{"formula": "MnNi₆As", "sg": "P4/mmm", "xc": "r2SCAN", "atomic volume [Å3/atom]": 11.2}
{"formula": "ZnBeSi₂N₄", "sg": "Pc", "xc": "HSE06", "atomic volume [Å3/atom]": 9.3}
{"formula": "SmZrPt₆", "sg": "Fm3̄m", "xc": "r2SCAN", "atomic volume [Å3/atom]": 16.9}
{"formula": "CuPdAsSe₂", "sg": "Cmc2₁", "xc": "r2SCAN", "atomic volume [Å3/atom]": 19.6}
{"formula": "Rb₂Ag₂HfS₄", "sg": "C222", "xc": "r2SCAN+rVV10", "atomic volume [Å3/atom]": 26.8}
{"formula": "Tb₂Ir₂Hg", "sg": "C2/c", "xc": "r2SCAN", "atomic volume [Å3/atom]": 21.4}
{"formula": "Dy2InTe", "sg": "R-3m", "xc": "r2SCAN+rVV10", "atomic volume [Å3/atom]": 28.8}
{"formula": "RbCu₂TaSe₄", "sg": "Ama2", "xc": "r2SCAN", "atomic volume [Å3/atom]": 27.0, "experiment": "volume 26.66 Å³/atom (diffraction)"}
{"formula": "Ir₂GaSn₂", "sg": "P6₃/mmc", "xc": "r2SCAN", "atomic volume [Å3/atom]": 19.6}
{"formula": "Y8MnSc18N27", "sg": "C2/m", "xc": "r2SCANh", "atomic volume [Å3/atom]": 12.2}
{"formula": "zircon-type scandium orthovanadate", "xc": "r2SCAN+rVV10", "atomic volume [Å3/atom]": 11.6, "experiment": "volume 11.72 Å³/atom (diffraction)"}
{"formula": "orthorhombic tricopper germanide", "xc": "r2SCAN", "atomic volume [Å3/atom]": 12.4}
{"formula": "PaOsAl₂", "sg": "P2₁/m", "xc": "r2SCAN", "atomic volume [Å3/atom]": 18.4}
{"formula": "Nd₂MnGaO₆", "sg": "P2₁/c", "xc": "HSE06", "atomic volume [Å3/atom]": 11.8}
{"formula": "orthorhombic platinum monogermanide", "xc": "r2SCAN+rVV10", "atomic volume [Å3/atom]": 16.2, "experiment": "volume 16.08 Å³/atom (diffraction)"}
{"formula": "Cs₂HgGeTe₄", "sg": "I4̄2m", "xc": "vdW-DF3-opt2", "atomic volume [Å3/atom]": 37.5}
{"formula": "MgPt3", "sg": "Pm-3m", "xc": "revTPSS", "atomic volume [Å3/atom]": 14.9, "experiment": "MgPt3 (P4/mmm): volume 14.00 Å³/atom (diffraction)"}
{"formula": "Nb₅V₂", "sg": "I4/mmm", "xc": "r2SCAN", "atomic volume [Å3/atom]": 17.0}
{"formula": "Sn(SCN)₂ (tin dithiocyanate)", "sg": "P1̄", "xc": "r2SCAN+rVV10", "atomic volume [Å3/atom]": 19.4, "experiment": "volume 19.85 Å³/atom (diffraction)"}
{"formula": "LuAl₇C₃₂N₁₆H₃₂Br₂₄", "sg": "C2", "xc": "r2SCAN+D4", "atomic volume [Å3/atom]": 15.7}
{"formula": "orthorhombic CaTiO3", "sg": "Pnma", "case": "no spin", "xc": "r2SCAN", "atomic volume [Å3/atom]": 11.1, "experiment": "CaTiO3 (Pnma): volume 11.17 Å³/atom (diffraction)"}
{"formula": "Sc₅SeS₅", "sg": "C2/m", "xc": "r2SCAN", "atomic volume [Å3/atom]": 19.6}
{"formula": "TiW₂₃Rh₄₈", "sg": "Pm", "xc": "r2SCAN", "atomic volume [Å3/atom]": 14.3}
{"formula": "CuCd₈In₁₅Br₃₂", "sg": "Cm", "xc": "HSEsol", "atomic volume [Å3/atom]": 32.2}
{"formula": "La₄Ge₃", "sg": "I4̄3d", "xc": "r2SCAN", "atomic volume [Å3/atom]": 29.6}
{"formula": "In₂Se₅", "sg": "C2", "xc": "r2SCAN+rVV10", "atomic volume [Å3/atom]": 28.2}
{"formula": "Nd₄MgIr", "sg": "F4̄3m", "xc": "PBEsol", "atomic volume [Å3/atom]": 28.4}
{"formula": "RuTaO₄", "sg": "Cmmm", "xc": "r2SCAN", "atomic volume [Å3/atom]": 11.3}
{"formula": "Hf4CN3", "sg": "R-3m", "xc": "r2SCAN-L", "atomic volume [Å3/atom]": 11.9}
{"formula": "Sc3CoC4", "sg": "Immm", "xc": "r2SCAN", "atomic volume [Å3/atom]": 11.0, "experiment": "volume 11.11 Å³/atom (293 K, diffraction)"}
{"formula": "Cu₂InBSe₄", "sg": "I4̄2m", "xc": "r2SCAN+rVV10", "atomic volume [Å3/atom]": 20.1}
{"formula": "Bi₃SbTe₂", "sg": "C2/c", "xc": "r2SCAN+rVV10", "atomic volume [Å3/atom]": 32.6}